r2SCAN on HSE06 geometries gives a hydrogen–nitrogen defect pair (H<sub>i</sub>–N<sub>O</sub>) in disilicon dinitride oxide (Si<sub>2</sub>N<sub>2</sub>O) in No. 36 (charge +1, spin 1/2, about Cs symmetry, nucleus: O with 2 Si at 1.61 to 1.63 Å, 4.97 Å from the atom with the most spin, mean of 2 alike) (remark: in a test radical the isotropic part was over 25% off the all-electron value) an isotropic ¹⁷O hyperfine coupling a of -3.94 MHz and an axial ¹⁷O hyperfine coupling b (A∥ = a + 2b) of -1.44 MHz.
DFT (r2SCAN) predicts that diffusion of chlorine in bulk copper (remark: this method missed its lab check) has an energy of the substitutional Cl above the most stable state of Cl there of 0.00 eV and an energy of the pair of substitutional Cl and a vacancy on Cu sites above the most stable state of Cl there of 0.28 eV.
RPBE gives B<sub>4</sub>V<sub>3</sub> in No. 71 a lattice constant a of 2.994 Å, a lattice constant b of 3.0602 Å and a lattice constant c of 13.2782 Å. When it is measured, a = 2.986, b = 3.03, c = 13.18 Å (diffraction, on the paper's own axes).
r2SCAN+rVV10 predicts that a top Zr atom (originally bonded to 6 F) carrying 1 CO on ZrF<sub>4</sub>(-111) in the β phase (simulation cell with a 1.80 nm² cross-section parallel to the surface) has a Bader charge of the Zr atom of 2.88 e, a total Bader charge of the ligands of 0.06 e, an outward displacement of the Zr atom of 0.07 Å, a length of the Zr atom's shortest bond to the surface of 2.03 Å and a number of the Zr atom's remaining bonds to the surface of 5.
DFT (PBEsol) gives anatase TiO2 with 1 Mg for Ti and 1 O vacancy in 12 formula units (lowest arrangement found, stress-free, space group P1, the ideal anatase cell's axes a ≤ b) (remark: the same calculation in r2SCAN+rVV10 missed its lab check) a soft-mode frequency along a of 271 cm-1, a soft-mode frequency along b of 109 cm-1, a soft-mode frequency along c of 326 cm-1, a soft-mode share of the ionic permittivity along a of 0.31, a soft-mode share of the ionic permittivity along b of 0.17 and a soft-mode share of the ionic permittivity along c of 0.17.
DFT (r2SCAN) gives an O atom (bonded to 1 In, 1 Ga and 1 Zn at 1.82 to 2.11 Å) in a-InGaZnO (In:Ga:Zn = 1:1:2) (pristine structure from quench run 5) (remark: such values missed their lab check; a learned potential made the glass) a quadrupole coupling C_Q of ¹⁷O of 4.50 MHz and a field-gradient asymmetry η of 0.12.
DFT (r2SCAN) gives an In atom (with a share of the trapped electrons; neighbours O at 2.08, 2.11 and 2.21 Å; nearest metal Ga at 2.74 Å; 1.24 Å from the defect) at an O vacancy (charge 0; the missing O was bonded to 1 In, 2 Ga and 1 Zn; nearest metals In at 1.2 Å, Ga at 1.7 Å, Ga at 2.3 Å, Zn at 2.6 Å and In at 3.6 Å) in a-InGaZnO<sub>4</sub> (cooling rate 270 K/ps) (remark: such values missed their lab check, which had only other elements; a learned potential made the glass) a quadrupole coupling C_Q of ¹¹⁵In of 311 MHz and a field-gradient asymmetry η of 0.48.
HSE06 on r2SCAN geometries predicts that an In atom (neighbours O at 2.15, 2.18, 2.19, 2.23, 2.29 and 2.45 Å; nearest metal Zn at 3.09 Å; 4.93 Å from the defect) at an O vacancy (charge +1; the missing O was bonded to 3 In; nearest metals In at 1.8 Å, In at 2.0 Å, In at 2.2 Å, In at 3.6 Å and In at 3.6 Å) in amorphous In-Zn-O with In:Zn = 5:1 (remark: not checked against measurements; a learned potential made the glass; this method's Ga and In couplings were 30 to 70% too small in two measured radicals; the isotropic part lacks core polarization; this form is never the stable one in HSE06) has an isotropic ¹¹⁵In hyperfine coupling of 31.1 MHz, a principal ¹¹⁵In hyperfine value (smallest in size) of 29.3 MHz, a principal ¹¹⁵In hyperfine value (middle in size) of 29.5 MHz and a principal ¹¹⁵In hyperfine value (largest in size) of 34.4 MHz.
transition-state theory on HSE06-D3(BJ)//r2SCAN+rVV10 predicts that the reaction [C10H22Si]H* + RuO4 → [C10H22Si]ORuO2(OH)* at a full inhibitor layer of (dimethylamino)dimethyl(octyl)silane (bound by SiMe2(nOct)(NMe2) + H* → SiC10H23* + C2H7N; 0.7 per nm²) on methylated amorphous SiO<sub>2</sub> with 2.8 Si-CH<sub>3</sub>/nm² and 1.4 OH/nm² (model of SiOCH) (1.45 nm² supercell, gas pressure 10 Pa) (remark: not checked against measurements; its electronic state is in doubt; one patch of a glass that a learned potential made; the slab may have a lower form; with estimated vibrations) has a Arrhenius activation energy of the reaction from the adsorbed state (250 °C) of 0.79 eV, a log10 of the rate constant of the reaction from the adsorbed state in s⁻¹ (250 °C) of 4.5, a log10 of the reverse rate constant in s⁻¹ (250 °C) of -5.5 and a log10 of the forward rate per site in s⁻¹, ignoring the reverse reaction (250 °C) of -3.3.
PBEsol (partly with r2SCAN force constants) + T-matrix and Boltzmann transport predicts that a platinum dopant on a gallium site (PtGa) in β-gallium(III) oxide in No. 12 (defect of charge +1 on the octahedral gallium site, ignoring scattering by free electrons and holes, mean over crystal directions) (remark: the same calculation in r2SCAN missed its lab check on dopants that give free carriers; the defect's scattering is probably a little low) has a lattice thermal conductivity at 300 K (1e17 defects/cm³) of 17.0 W/(m K), a lattice thermal conductivity at 300 K (1e18 defects/cm³) of 16.9 W/(m K), a lattice thermal conductivity at 300 K (1e19 defects/cm³) of 16.7 W/(m K), a lattice thermal conductivity at 300 K (1e20 defects/cm³) of 15.1 W/(m K) and a lattice thermal conductivity at 300 K (1e21 defects/cm³) of 9.23 W/(m K).
rev-vdW-DF2 predicts that an isolated Si adatom on clean, distorted cubic TaN(100) (remark: the same calculation in r2SCAN+rVV10 missed its lab check on barriers; the adatom is metastable, as it's lower once it enters or rearranges the surface; it may sink or react before it hops; a soft, vacancy-free slab, unlike the real crystal) has a hopping diffusion barrier in the easiest direction of 1.106 eV and a hopping diffusion barrier in the second easiest direction of 1.154 eV.
hybrid DFT (HSE06) gives gallium diffusing interstitially in corundum (aluminum oxide) (path: the lowest for long-range travel, charge +1) (remark: a rival form or path lies close; not checked against measurements) a lowest principal value of the saddle's elastic dipole less the ground state's orientation average (positive if it expands the crystal) of -8.4 eV, a middle principal value of the saddle's elastic dipole less the ground state's orientation average (positive if it expands the crystal) of 1.0 eV and a highest principal value of the saddle's elastic dipole less the ground state's orientation average (positive if it expands the crystal) of 5.3 eV.
B3LYP-D4/C-PCM gives the third intermediate in the aqueous cleavage of the Si-N bond of Si(NH2)(OH)2-N(SiH3)2 (a cluster model of silicon nitride) by HF2⁻ (3 further explicit waters, etchant at 1 mol/L, associative path; at this point: adduct) a Si-N distance (bond to the leaving group) of 2.059 Å.
r2SCAN-D4//PBE0-D3(BJ) gives the gas-phase reaction Si(iPr)4 → SiH(iPr)3 + propene (remark: not checked against measurements) a reaction enthalpy at 298 K of 103.4 kJ/mol.
r2SCAN-D4//ωB97X-D3(BJ) gives the gas-phase dissociative electron attachment e⁻ + CuF(dmap) → CuF + dmap⁻ (dmap: 1-dimethylamino-2-propoxo) (remark: not checked against measurements) a thermochemical threshold energy at 0 K of 2.02 eV.
r2SCAN+rVV10 predicts that Sn-site vacancy in a freestanding monolayer of the 1T polytype of SnS<sub>2</sub> (remark: such values missed their lab check) has a transition level above valence band (-1/-2) of 2.12 eV, a transition level below conduction band (-1/-2) of -0.17 eV and a transition level relative to the vacuum level (-1/-2) of -4.99 eV.